Calculated properties

crystal  space group  theory  remark  formation energy [eV/atom]  experiment
InGaAlP₃  P3m1  MACE-MPA-0 (machine-learned potential)  -  -0.4  -
BeHg6Te7  R3m  rev-vdW-DF2  doubtful: it includes the strain energy of another functional's geometry  -0.1  -
SrBr₂  Pnma  PET-OMAD-S+D3(BJ) (machine-learned potential)  -  -2.4  SrBr2 (P4/n): formation enthalpy = -717.6 kJ/mol (298 K)
GeVTe₃  R3̄  r²SCAN+rVV10  -  -0.3  -
CsCu₂VS₄  Ama2  optB88-vdW  doubtful: it includes the strain energy of another functional's geometry  -1.0  -
Cu₂InBTe₂Se₂  P1  r²SCAN+SOC  doubtful: it includes the strain energy of another functional's geometry  -0.2  -
WHfMoO₆  P312  DFT (r2SCAN)  -  -2.5  -
SnTe  P3m1  PET-OMAD-S (machine-learned potential)  doubtful: it includes the strain energy of another functional's geometry  -0.2  SnTe (Fm-3m): formation enthalpy = -60.6 kJ/mol (give or take 0.043, at 298 K, by mass spectrometry of the vapour)
KLi₂AsS₄  I4̄2m  DFT (PBEsol)  -  -0.9  -
In2Al2AsSb3  P3m1  LAK  -  -0.3  -
ordered Cd₀.₇₅Hg₀.₂₅S₀.₂₅Se₀.₇₅  Amm2  DFT (LDA)  -  -0.5  -
BaMg₂ZnGa  I4mm  AM05  -  -0.2  -
ordered Mg₁.₅Zn₀.₅SnO₄  R3̄m  DFT (r2SCAN)  -  -2.3  -
ordered In₀.₄Ga₀.₆As₀.₈Sb₀.₂  I4̄m2  optB88-vdW  doubtful: it includes the strain energy of another functional's geometry  -0.2  -
ZrCr₂SiC₄  P3m1  MACE-MPA-0 (machine-learned potential)  -  0.3  -
Sn4SiGe3  Pmm2  SOGGA  -  0.1  -